Computed values

- rock-salt SrTe [Fm-3m]: HSE06@PBE calculated minimum direct band gap 3.330 eV [lab value: smallest direct gap = 3.6 eV (optical spectroscopy)]
- ZrSn3S8 [R-3m], +0.75% biaxial strain in the (0001) plane: HSE06@PBE calculated minimum direct band gap 1.627 eV
- ScGa2AlN4 [P-42m, no. 111]: PBE calculated minimum direct band gap 2.737 eV
- ZrSn2S3Se3 [Cm, no. 8]: HSE06 calculated minimum direct band gap 1.439 eV
- PbZrO3 [Amm2, no. 38], uniaxially strained by -1.6% along [100]: PBE calculated minimum direct band gap 2.941 eV
- Y2Sc3GaN6 [Cm], on the lattice of Y2Sc3InN6: SCAN calculated minimum direct band gap 1.268 eV
- GeSb2S4, 2D form: HSE06 calculated minimum direct band gap 0.655 eV
- HfTi3O8 [Cmmm]: HSE06 calculated minimum direct band gap 3.619 eV
- MgZnO2 [R-3m]: GW (G₀W₀@PBE) calculated minimum direct band gap 4.937 eV [lab value: MgZnO2 (alloy, P63mc): band gap = 4.5 eV (film)]
- K2TaNbO6 [P4/mmm, no. 123]: HSE06 calculated minimum direct band gap 3.232 eV
- zinc-blende GaP [F-43m, no. 216], (001) plane strained biaxially by -3%, remaining dimensions unchanged: r2SCAN+D4 calculated minimum direct band gap 2.907 eV [lab value: unstrained GaP (zincblende, F-43m): smallest direct gap = 2.78 eV (300 K)]
- HfMoO5 [I4mm, no. 107], pressurized to 5 GPa: HSEsol calculated minimum direct band gap 2.320 eV
- Cs2NaInCl6 [Fm-3m, no. 225], (001) plane strained biaxially by -1.6%: PBE calculated minimum direct band gap 3.223 eV [lab value: unstrained Cs2NaInCl6 (Fm-3m): optical gap = 4.9 eV (powder, UV-vis absorption)]
- BiSb3Te6, 2D form: r2SCAN+rVV10 calculated minimum direct band gap 1.132 eV
- MoSSe, 2D form: HSE06 calculated minimum direct band gap 2.038 eV
- Sn4S5Se3 [R3m, no. 160], uniaxially strained by -1.5% along [1-100]: HSE06@PBE calculated minimum direct band gap 1.298 eV [lab value: unstrained SnS1.25Se0.75 (alloy, P-3m1): optical gap = 1.71 eV (300 K, piezoreflectance)]